C₆H₃F₃ (C2/c, #15), external pressure of 6 GPa | DFT-LDA | electron effective mass m*: 2.68 m_0
MoNb₃V₂C₄ (P3m1, #156) | DFT (PBEsol) | volume per atom: 11.9 Å³/atom
BaIr2Ga5 (Immm) | SevenNet-0 (machine-learned potential) | compression modulus: 52 GPa
brownmillerite-type Al₂Ca₂O₅, external pressure of 4 GPa | rigid-ion Morse (force field) | volume per atom: 11.0 Å³/atom
V₅Ta₄ (P3̄m1, #164) | HSE06 hybrid DFT (remark: doubtful: it relaxed to a cell whose proportions differ from the given one's by over 8%) | calculated band gap E_g: 0.00 eV
Ag3AuHg2O8 (P-1), -1% uniaxial strain along [100] | r2SCAN meta-GGA | strain-induced change in total energy: 0.448 meV/atom | σ (uniaxial, tension positive): -0.947 GPa
LiSbS (P21/m) | DFT-LDA | compression modulus: 35 GPa
C₂Cl₄N₃P (Cmcm, #63), external pressure of 6 GPa | r²SCAN+D3(BJ) | volume per atom: 15.6 Å³/atom
SnTe (Pnma), +0.5% uniaxial strain along [010] | BEEF-vdW | volume per atom: 35.6 Å³/atom; vs lab value: unstrained SnTe (Fm-3m): volume = 31.55 Å³/atom (diffraction)
Nb₂PtSe₆ (C2/m, #12), external pressure of 2 GPa | r²SCAN+rVV10 | volume per atom: 21.2 Å³/atom
AuCrSc₂C (Cmmm, #65), uud state | DFT (PBEsol) (remark: doubtful) | magnetic moment per atom: 0.10 Bohr magnetons per atom
Nb4Pd4Si3Ge (Pm), -3.6% uniaxial strain along [010] | PET-OMAD-S (machine-learned potential) | volume per atom: 14.9 Å³/atom